First-principles data

GFN1-xTB (tight binding) predicts that monoclinic In₂Ga₄P₃As₃ in Cm has a volume per atom of 23.8 Å3/atom. PET-OMat-S (machine-learned potential) predicts that trigonal MgZnO₂ in P3m1 has a volume per atom of 12.3 Å3/atom. PET-MAD-S 1.6 (machine-learned potential) gives Na8Tl2Cl7FBr2 in Pm a volume per atom of 23.8 Å3/atom. DFT-PBE gives M'-YTaO₄ in P2/c a volume per atom of 12.6 Å3/atom. Measurements on it find a volume of 12.21 Å³/atom (diffraction). DFT-r2SCAN predicts that rock-salt HoBi has a volume per atom of 31.7 Å3/atom. Experimentally, HoBi (Fm-3m) has a volume of 30.20 Å³/atom (diffraction). DFT-PBEsol predicts that GaAlP2 in R3m has a volume per atom of 20.3 Å3/atom. MACE-MPA-0+D3(BJ) (machine-learned potential) predicts that ZnSe has a volume per atom of 22.8 Å3/atom. Measurements on it find a volume of 22.55 Å³/atom (diffraction). DFT-r2SCAN predicts that monoclinic Cd₂In₃GaS₈ in C2 has a volume per atom of 25.2 Å3/atom. PET-OMAD-S (machine-learned potential) gives ZrTiO4 in Pmma a volume per atom of 12.7 Å3/atom. PET-MAD-S 1.6 (machine-learned potential) gives rock-salt NbC a volume per atom of 11.4 Å3/atom. When it is measured, the volume is 11.16 Å³/atom (diffraction). SevenNet-l3i5 (machine-learned potential) predicts that tetragonal WMoSi₄ in P4/mmm has a volume per atom of 13.6 Å3/atom. DFT-PBE predicts that monoclinic GaAuS₃ in Cc has a volume per atom of 22.3 Å3/atom. DFT-r2SCAN predicts that tetragonal Ga₄PAs₂Sb in P4̄2m has a volume per atom of 23.5 Å3/atom. DFT-PBEsol predicts that tetragonal TiVO₄ in I4̄m2 has a volume per atom of 11.0 Å3/atom. SevenNet-0 (machine-learned potential) gives AlGa2F9 in P-3m1 a volume per atom of 13.3 Å3/atom. PET-OMat-S (machine-learned potential) gives tetragonal LaNi₂As₂ in P4/nmm a volume per atom of 17.2 Å3/atom. DFT-PBEsol predicts that monoclinic HfSiO₄ in P2₁/m has a volume per atom of 10.5 Å3/atom. Experiment gives HfSiO4 (I41/amd) a volume of 10.73 Å³/atom (diffraction). DFT-PBEsol gives tetragonal BaCaZr₂O₆ in I4̄2m a volume per atom of 13.7 Å3/atom. DFT-PBEsol predicts that orthorhombic Au₂Ag₇InSn₂ in Amm2 has a volume per atom of 18.6 Å3/atom. PBE+D3(BJ) predicts that monoclinic In₅GaSe₆ in Cm has a volume per atom of 28.5 Å3/atom. DFT-r2SCAN gives rhombohedral MgHgTe₂ in R3m a volume per atom of 34.6 Å3/atom. PET-OMat-S (machine-learned potential) gives Ti2GeSi3 in C2 a volume per atom of 14.6 Å3/atom. LAK predicts that wulfenite (PbMoO₄) has a volume per atom of 15.2 Å3/atom. As measured, it has a volume of 14.90 Å³/atom (diffraction). PET-MAD-S 1.6 (machine-learned potential) predicts that Hg2Zn2SeSTe2 in Pm has a volume per atom of 27.9 Å3/atom.